{"formula": "orthorhombic CrSe2", "sg": "Cmcm", "xc": "rVV10", "computed band gap [eV]": 0.43, "expt.": "CrSe2 (1H (trigonal prismatic) monolayer, P63/mmc): band gap = 0.75 eV (monolayer, film, nanostructure, scanning tunneling spectroscopy)"}
{"formula": "trigonal SrRu2O6", "sg": "P-31m", "case": "-1.5% equibiaxial strain in (0001)", "xc": "DFT-r2SCAN", "volume [Å³ per atom]": 13.5}
{"formula": "MoRu", "sg": "Pm-3m", "xc": "DFT-r2SCAN", "remark": "doubtful", "density of states within about 0.2 eV of the Fermi level [states/eV per atom]": 1.176, "spin polarisation near the Fermi level [%]": 28.38, "largest spin moment on one atom [μB]": 0.662}
{"formula": "ZrTiIr", "sg": "Imma", "xc": "HISS", "density of states within about 0.2 eV of the Fermi level [states/eV per atom]": 0.519}
{"formula": "orthorhombic SrPtSi3", "sg": "Fmm2", "xc": "HSEsol", "density of states within about 0.4 eV of the Fermi level [states/eV per atom]": 0.247}
{"formula": "trigonal Ga6PSb5", "sg": "P3m1", "xc": "TASK", "computed band gap [eV]": 0.00}
{"formula": "Ti4MoAl3", "sg": "P4/mmm", "xc": "SevenNet-l3i5 (machine-learned potential)", "remark": "without LO-TO splitting", "top optical phonon [cm⁻¹]": 339}
{"formula": "TiIrCoAl", "sg": "F-43m", "case": "at 8 GPa", "xc": "WC", "volume [Å³ per atom]": 12.8}